| Crystal | Symmetry | System | Theory | Remark | Result | measured |
|---|---|---|---|---|---|---|
| TaMo$_{2}$CN$_{2}$ | Cm, #8 | +1.6% biaxial strain in the (100) plane, other dimensions held | PET-OMat-S (machine-learned potential) | - | E$_{strain}$ 13.00 meV/atom; average in-plane normal stress (+ tensile, − compressive) 11.90 GPa | - |
| Sr$_{2}$TiNbO$_{6}$ | P4/mmm, #123 | -3% biaxial strain in the (001) plane | revTPSS | - | mean density of states in a window of roughly ±0.2 eV centred on E$_{F}$ 0.198 states/eV per atom | - |
| Hg4GeS6 | Cc | -0.75% biaxial strain in the (001) plane | GGA-PBE | - | longest center-to-vertex distance in the Ge coordination polyhedron 2.248 Å; strain perpendicular to the (001) plane 0.589 % | - |
| Sn$_{5}$Ge$_{4}$Si | Cm, #8 | +1% uniaxial strain along [010] | r²SCAN | - | longest center-to-vertex distance in the Sn coordination polyhedron 2.834 Å; average lateral strain -0.218 % | - |
| NaCl-type strontium telluride | - | -0.8% biaxial strain in the (001) plane | GGA-PBE | doubtful | conduction-band effective mass 0.31 m₀ | - |
| BaPbNb2O6 | P4/mmm | - | HSE | - | calculated band gap E$_{g}$ 0.00 eV | - |
| In$_{6}$Se$_{5}$S | - | ultrathin sheet | SCAN | - | conduction-band effective mass 0.20 m₀ | - |
| Sc$_{2}$Sb$_{2}$Se$_{3}$Te$_{3}$ | Cm, #8 | at 4.5 GPa | MACE-MPA-0+D3(BJ) (machine-learned potential) | - | volume per atom 25.0 Å³/atom | - |
| titanium monoantimonide | F$\bar{4}$3m, #216 | - | GGA-PBE | - | ΔE$_{f}$ 0.24 eV atom⁻¹ | TiSb (P63/mmc): formation enthalpy -126.6 kJ/mol (powder, 298 K, high-temperature direct synthesis calorimetry) |
| normal spinel magnesium orthotitanate | - | - | GGA-PBEsol | - | modulus of rigidity (Hill average) 82.32 GPa; E$_{VRH}$ 210.8 GPa; C$_{11}$ 251.9 GPa; C$_{12}$ 114.0 GPa; C$_{44}$ 92.69 GPa | - |
| TaW$_{5}$Mo$_{2}$ | Pm, #6 | - | r²SCAN | - | mean density of states in a window of roughly ±0.2 eV centred on E$_{F}$ 0.404 states/eV per atom | - |
| HfZrMo$_{2}$Si$_{2}$ | Pmc2$_{1}$, #26 | -1.6% biaxial strain in the (001) plane | r²SCAN | - | a-axis lattice constant 3.449 Å; b 8.065 Å; c 7.047 Å; crystallographic density D$_{x}$ 8.772 g/cm3; mean distance to the closest neighbouring atom 2.570 Å; shortest center-to-vertex distance in the Mo coordination polyhedron 2.487 Å | - |
| Co2SiO4 | Fd-3m | no spin | GGA-PBE | - | mean density of states in a window of roughly ±0.4 eV centred on E$_{F}$ 1.047 states/eV per atom; relative energy (reference: run with ferromagnetic initial moments) 837.6 meV per Co atom | - |
| osmium | P6$_{3}$/mmc, #194 | at 2.5 GPa | LAK | - | volume per atom 14.2 Å³/atom | Os (P63/mmc) at ambient pressure: volume 13.99 Å³/atom (diffraction) |
| InAlN$_{2}$ | P3m1, #156 | +0.5% uniaxial strain along [0001] | SevenNet-l3i5 (machine-learned potential) | - | volume per atom 13.3 Å³/atom | - |
| ZrWTe8 | P422 | +1% biaxial strain in the (110) plane | GGA-PBE | - | mean density of states in a window of roughly ±0.2 eV centred on E$_{F}$ 0.286 states/eV per atom | - |
| Ge$_{2}$ZrNbO$_{6}$ | Pmm2, #25 | - | GGA-PBEsol | - | a-axis lattice constant 3.966 Å; b 7.975 Å; c 4.248 Å; crystallographic density D$_{x}$ 5.259 g/cm3; mean distance to the closest neighbouring atom 1.987 Å | - |
| In4AlP2Sb3 | R3m | - | LDA | - | volume per atom 29.0 Å³/atom | - |
| Sn$_{2}$GeSiO$_{8}$ | Cmm2, #35 | - | SevenNet-0 (machine-learned potential) | - | volume per atom 10.7 Å³/atom | - |
| NiAs-type molybdenum mononitride | - | -2.4% biaxial strain in the (10-10) plane | r²SCAN | - | mean density of states in a window of roughly ±0.2 eV centred on E$_{F}$ 0.430 states/eV per atom; avg. Fermi velocity v$_{F}$ 7.445 10⁵ m/s | - |
| cubic perovskite PTO | - | - | PW91 | - | ν$_{VRH}$ 0.277; polycrystalline longitudinal sound velocity 6.069 km/s; polycrystalline shear wave velocity 3.373 km/s; Debye temperature derived from elastic moduli 482.6 K | PbTiO3 (perovskite, P4mm): Poisson's ratio 0.2 (ceramic, approximate); PbTiO3 (P4mm): Debye temperature 337 K (polycrystal, calorimetric, specific heat) |
| NaGaSe$_{2}$ | I$\bar{4}$2d, #122 | - | GGA-PBEsol | - | C$_{44}$ 16.10 GPa | - |
| PtNi$_{3}$Al$_{4}$ | P4/mmm, #123 | +0.8% biaxial strain in the (001) plane | GGA-PBE | - | strain perpendicular to the (001) plane -1.293 % | - |
| zinc metasilicate | Ibam, #72 | +0.75% uniaxial strain along [100] | PET-OMat-S (machine-learned potential) | - | E$_{strain}$ 0.114 meV/atom; σ (uniaxial, tension positive) 0.350 GPa | - |